Simulation summary

With hybrid DFT (HSE06), we obtain for rhombohedral PbSrO$_3$ (R$\bar{3}$c) a computed min. direct gap of 1.234 eV. Experimentally, PbSrO3 (Pnma) has a band gap of 1.76 eV (optical).

With evGW0@r2SCAN, we obtain for B-Ta$_2$O$_5$ (C2/c) (+1.5% uniaxial strain along [100]) a computed min. direct gap of 5.043 eV. When unstrained Ta2O5 (Amm2) is measured, the band gap is 4.0 eV (powder, diffuse reflectance).

With rVV10, we obtain for monoclinic Rb$_2$TeBr$_2$Cl$_2$I$_2$ (C2/m) (-4.5% uniaxial strain along [010]) a computed min. direct gap of 2.127 eV.

Calculations on rhombohedral Mg$_2$Cd$_5$Te$_7$ (R3m) (-0.8% uniaxial strain along [0001]) with hybrid DFT (HSE06) yield a computed min. direct gap of 1.881 eV.

Calculations on rhombohedral BiCaO$_3$ (R$\bar{3}$) with PBEsol+D3(BJ) yield a computed min. direct gap of 1.289 eV.

Calculations on YCuSTe (R-3m) with TASK yield a computed min. direct gap of 2.000 eV.

Calculations on BaSBr (C2/m) with DD-RSH-CAM yield a computed min. direct gap of 4.017 eV.

Calculations on monoclinic RbAsI$_4$O$_{12}$ (C2) with DFT (PBEsol) yield a computed min. direct gap of 2.806 eV.

With hybrid DFT (HSE06), we obtain for rhombohedral Ge$_2$Bi$_2$S$_2$Te$_3$ (R3m) (+1.6% biaxial strain in the (0001) plane, other dimensions held) a computed min. direct gap of 0.961 eV.

Calculations on tetragonal TiZrGe$_2$O$_8$ (I$\bar{4}$) (+2.4% biaxial strain in the (001) plane, other dimensions held) with optB86b-vdW yield a computed min. direct gap of 2.500 eV.

Calculations on Cs3KRb2Te6 (Imm2) with B1WC yield a computed min. direct gap of 2.094 eV.

With DFT (r2SCAN), we obtain for rhombohedral Cd$_4$HgS$_2$Te$_3$ (R3m) (remark: doubtful: the gap is so narrow that the bands may be crossed or inverted) a computed min. direct gap of 0.075 eV.

With hybrid DFT (HSE06), we obtain for 2H delafossite AgInO$_2$ a computed min. direct gap of 2.549 eV, a shear modulus (VRH average) of 34.12 GPa, a Hill-averaged Young's modulus of 93.63 GPa, an elastic constant C$_{11}$ of 180.1 GPa, an elastic constant C$_{12}$ of 69.85 GPa and an elastic constant C$_{13}$ of 80.26 GPa. Measurements on AgInO2 (3-layer polytype, R-3m) find a smallest direct gap of 3.0 eV (powder, diffuse reflectance).

With evGW0@r2SCAN, we obtain for triclinic InAlFe$_3$Si$_3$ (P$\bar{1}$) (+2% biaxial strain in the (001) plane, other dimensions held) (remark: doubtful) a computed min. direct gap of 0.804 eV.

Calculations on orthorhombic Sr$_3$BaO$_8$ (Pmm2) (+1.12% shear strain between [001] and [100]) with DD-r2SCANH yield a computed min. direct gap of 6.481 eV and an optical transition energy (median) of 13.62 eV.

Calculations on trigonal GaAgP$_2$Se$_6$ (P$\bar{3}$1c) (+1% biaxial strain in the (0001) plane) with r2SCANh yield a computed min. direct gap of 1.543 eV. Experiment gives unstrained GaAgP2Se6 (α, orthorhombic, Pbca) a band gap of 2.6 eV.

With GW (G₀W₀@r2SCAN), we obtain for trigonal Sn$_3$Br$_2$I$_4$ (P$\bar{3}$m1) (at 4 GPa) a computed min. direct gap of 2.149 eV.

With r2SCAN+D3(BJ), we obtain for octafluoronaphthalene (C$_{10}$F$_8$) (+1.6% uniaxial strain along [010]) a computed min. direct gap of 3.286 eV.

Calculations on Zn2Hg3Te5 (I-4m2) (on the lattice of Cd2Hg3Te5) with B3LYP yield a computed min. direct gap of 0.545 eV.

With LAK, we obtain for triclinic C$_4$H$_5$N$_3$Se (P$\bar{1}$) (at 4.5 GPa) a computed min. direct gap of 3.371 eV.

With LAK, we obtain for monoclinic AgYTe$_2$ (C2/m) a computed min. direct gap of 1.612 eV.

With rev-vdW-DF2, we obtain for Ge4Sb2S7 (R-3m) a computed min. direct gap of 0.359 eV.

Calculations on monoclinic RbKCs$_2$Se$_6$ (Cm) (on the lattice of Cs2KRbTe6) with DFT-LDA yield a computed min. direct gap of 0.826 eV.

With revPBE0, we obtain for triclinic C$_{28}$H$_{24}$N$_2$O$_4$S$_4$ (P$\bar{1}$) (at 1 GPa) a computed min. direct gap of 2.543 eV.

With hybrid DFT (HSE06), we obtain for In2Ge2O7 (Fd-3m) (-0.75% biaxial strain in the (111) plane) a computed min. direct gap of 3.264 eV, an E$_{strain}$ of 1.262 meV atom⁻¹ and a half-trace of the in-plane stress tensor (compression negative) of -2.373 GPa. Experiment gives unstrained In2Ge2O7 (C2/m) a band gap of 4.43 eV.

Calculations on rhombohedral Ga$_6$InP$_5$As$_2$ (R3m) with vdW-DF-C09 yield a computed min. direct gap of 0.496 eV.

Calculations on tetragonal In$_2$BaO$_4$ (I4/mmm) with DSH yield a computed min. direct gap of 3.300 eV. Experiment gives In2BaO4 (monoclinic, P21/c) a band gap of 2.8 eV (powder, diffuse reflectance).

Calculations on monoclinic C$_8$H$_8$BrNO$_2$ (P2$_1$) (+2.25% shear strain between [100] and [010]) with rVV10 (remark: doubtful: the cell isn't fully relaxed) yield a computed min. direct gap of 2.473 eV.

With HSE06+D3, we obtain for monoclinic C$_{28}$H$_{32}$ZnO$_9$ (C2) a computed min. direct gap of 3.768 eV.

With hybrid DFT (HSE06), we obtain for orthorhombic Zn$_3$Hg$_2$MgTe$_6$ (Pmm2) (at 4 GPa) a computed min. direct gap of 1.610 eV and a hole effective mass m$_h$* harmonically averaged over directions of 0.240 m_e.

Calculations on LaNbS4 (I41/a) with PBEsol0 yield a computed min. direct gap of 2.804 eV.

Calculations on monoclinic ZrCdSi$_2$O$_7$ (C2) with GW (G₀W₀@HSE06) yield a computed min. direct gap of 6.555 eV and an optical transition energy (median) of 13.25 eV.